DFT results

r2SCAN+rVV10 gives GeBrCl2 (C2/c, No. 15) a theoretical density of 3.72 g/cm3, a decomposition energy ΔEd (compound minus competing phases) of 250 meV per atom, an E_coh of 2.72 eV/atom and a Fermi-level density of states of 0.50 per eV per atom.
LDA predicts that the CaHf3B8 (0001) surface (P6/mmm, No. 191) has an E_vac − EF of 2.97 eV.
HSE06 predicts that Li6La3Bi3Te4O24 (I4132, No. 214) has a calculated electronic band gap of 4.72 eV.
r2SCAN, from the optical spectrum gives Ni15Zn4As (P4/mmm, No. 123) a Drude plasma frequency of 3.60 eV.
r2SCAN predicts that Nb2AlSiAs2 (P-4m2, No. 115) (spin-orbit: if heavy) has a phonon-limited resistivity at 300 K along the most conductive direction (r2SCAN, with any spin-orbit correction) of 25.99 μΩ-cm, a ratio of worst-direction to best-direction resistivity in r2SCAN, after any SOC correction of 1.92, a phonon-limited resistivity at 77 K from the Ziman formula (r2SCAN, including any spin-orbit correction) of 3.85 μΩ-cm, a relative increase in electron-phonon resistivity with temperature at 300 K in r²SCAN (spin-orbit correction included, if any) of 0.380 % per K, a r2SCAN Drude scattering time τ of electrons at 300 K, including any SOC correction of 12.9 fs and an unscreened plasma frequency (r2SCAN, spin-orbit corrected where applicable) of 3.51 eV.
r2SCAN predicts that InS (indium monosulfide) (I4/mcm, No. 140) has a net spin moment of 0.00 μB per atom.
r2SCAN predicts that VCoGe (F-43m, No. 216) has a formation energy per atom of -0.38 eV/atom.
r2SCAN predicts that rhombohedral nickel(II) sulfide has a G of 65 GPa and an E of 150 GPa.
r2SCAN gives Cs2InAlSe4 (C2/c, No. 15) (temperature: 300) a κph ∥ c (300 K, BTE, r2SCAN) of 0.32 W m⁻¹ K⁻¹.
r2SCAN+D4 predicts that ZrO(SeO3) (Pnma, No. 62) has a theoretical density of 4.36 g/cm3 and a decomposition energy ΔEd (compound minus competing phases) of 15 meV per atom.
r2SCAN predicts that AgCl (silver chloride) (P63/mmc, No. 194) has a maximum zone-center phonon frequency without the nonanalytic correction of 193 cm^-1, a ratio of strongest-line to total infrared intensity (I_max/I_tot) of 65 %, an IR intensity of the strongest mode of 141 km/mol per formula unit, a total integrated infrared absorption intensity per unit volume of 5.03 km/mol per Å³ and a frequency of the most intense IR-active mode of 119 cm^-1. In the lab, AgCl (Fm-3m) shows a highest zone-centre phonon of 105 cm⁻¹ (290 K, far-infrared reflection).
r2SCAN0 predicts that Na2HfF6 (P-3m1) has a calculated smallest direct band-gap energy Eg,dir of 9.95 eV, a theoretical density of 4.36 g/cm3 and a decomposition energy ΔEd (compound minus competing phases) of 125 meV per atom.
r2SCAN, from the optical spectrum predicts that Mo8O15N (P1, No. 1) has a Drude plasma frequency of 2.45 eV.
r2SCAN predicts that Ac2Hf2O5S2 (I4/mmm, No. 139) (temperature: 300) has a largest eigenvalue of κ_lat (r2SCAN, phonon BTE, T = 300 K) of 12.24 W m⁻¹ K⁻¹, a Tr(κL)/3 of the isotopically pure material at 300 K (BTE, r2SCAN functional) of 10.08 W m⁻¹ K⁻¹, a four-phonon scattering rate of heat-carrying phonons normalized to their total rate at 300 K (Boltzmann equation, r2SCAN functional) of 5.5 %, a phonon MFP at 50% of cumulative κL at 300 K from the Boltzmann transport equation with r2SCAN of 78.5 nm, an a-axis lattice thermal conductivity at 300 K (r2SCAN, phonon BTE) of 12.24 W m⁻¹ K⁻¹ and a κL along b at 300 K (r2SCAN, phonon BTE) of 12.24 W m⁻¹ K⁻¹.
r2SCAN predicts that the (107) surface of TaW2B (Pmmn) has an E_vac − EF of 4.78 eV.
r2SCAN predicts that Be3SiAs2Te2 (Cmm2) has an atomic volume of 20.7 Å³/atom.
r2SCAN+rVV10 gives V6GaAs (Pm-3) an atomic volume of 13.2 Å³/atom.
r2SCAN predicts that Li2BaY2Sc2Te6 (R-3m, No. 166) has a G of 23 GPa and an E of 59 GPa.
AMSET without the carriers' screening of phonons (r2SCAN's bands fitted to HSE06's, with spin-orbit coupling) predicts that scheelite-type lead tungstate (I41/a, No. 88) (temperature: 900, bands: hse06, carriers: electrons, doping: 19) has a S (AMSET, ne = 10¹⁹ cm⁻³, T = 900 K) of -550 μV K⁻¹, an n-type PF_max at 900 K calculated with AMSET of 4.0 μW/(cm K²), an AMSET power factor at 900 K and optimal electron doping along the most favourable axis of 5.6 μW/(cm K²), an AMSET peak σS² along the most favourable axis divided by σS² along the least favourable axis at equal n-type doping and 900 K of 6.0 and a maximum n-type thermoelectric figure of merit at 900 K for an assumed κL of 0.33.
r2SCAN predicts that the TiV2N3 (10-11) surface (R-3m, No. 166) has an E_vac − EF of 4.00 eV.
r2SCAN gives Zr6N7 (R-3) a formation energy per atom of -1.87 eV/atom.
r2SCAN+rVV10 with independent particles and HSE06's gap predicts that CsGa3S5 (P21/c, No. 14) has an Abbe value of 20.8.
r2SCAN+U gives ZnCoAl4O8 (F-43m, No. 216) a bulk elastic modulus of 212 GPa.
Boltzmann equation in PET-MAD, on a structure that the potential relaxed and DFT didn't gives CuAlO2 (copper aluminum oxide) (R-3m, No. 166) (temperature: 300, grain: 20) a mean phonon thermal conductivity κph at 300 K and 20 nm grain size from the Boltzmann transport equation with a machine-learned interatomic potential of 16.11 W m⁻¹ K⁻¹.
r2SCAN predicts that LiAl3H (P4/nmm) has a root-mean-square band velocity at EF of 12.07 10⁵ m/s, an ωp (E ∥ a) of 9.92 eV, a plasma frequency along the b axis of 9.92 eV and a plasma frequency for light polarized along c of 2.07 eV.
r2SCAN gives the (110) surface plane of La3Ga5O12 (lanthanum gallium garnet) (C2, No. 5) a specific surface energy of 0.83 J/m^2.
Boltzmann equation in PET-MAD, on a structure that the potential relaxed and DFT didn't predicts that SrHfO3 (strontium hafnate) (Pnma, No. 62) (temperature: 300) has a directionally averaged lattice contribution to the thermal conductivity at 300 K (MLFF + BTE) of 4.30 W m⁻¹ K⁻¹, a MLIP-BTE lattice thermal conductivity κL in the best-conducting direction at 300 K of 4.77 W m⁻¹ K⁻¹, a lowest directional lattice thermal conductivity at 300 K from the Boltzmann transport equation with a machine-learning interatomic potential of 3.98 W m⁻¹ K⁻¹, an anisotropy factor κ_lat(max)/κ_lat(min) at T = 300 K from the BTE with MLIP force constants of 1.20, an average lattice thermal conductivity without isotope scattering at 300 K from the Boltzmann transport equation with a machine-learned interatomic potential of 4.31 W m⁻¹ K⁻¹ and an average phonon linewidth as a percentage of frequency at 300 K from a BTE calculation with a machine learning potential (MLP) of 2.68 %. Experiment gives SrHfO3 (Pnma) a thermal conductivity of 5.2 W/(m K) (orthorhombic perovskite, polycrystal, 298 K, corrected to full density).
r2SCAN gives Be2SiO4 (Pc) a net spin moment of 0.00 μB per atom.
r2SCAN predicts that Re7Os2Pt (Amm2, No. 38) has a G of 216 GPa and an E of 548 GPa.
r2SCAN predicts that the 2H-gallium arsenide (21-30) surface has a specific surface energy of 0.64 J/m^2. Experiment gives GaAs (zinc-blende, F-43m) a surface energy of 0.86 J/m² ((110) face).
r2SCAN predicts that Mn4N3 (I4/mmm) has a G of 101 GPa and an E of 245 GPa.
r2SCANh predicts that ScNb3O6 (P63/mcm) has a net spin moment of 0.00 μB per atom.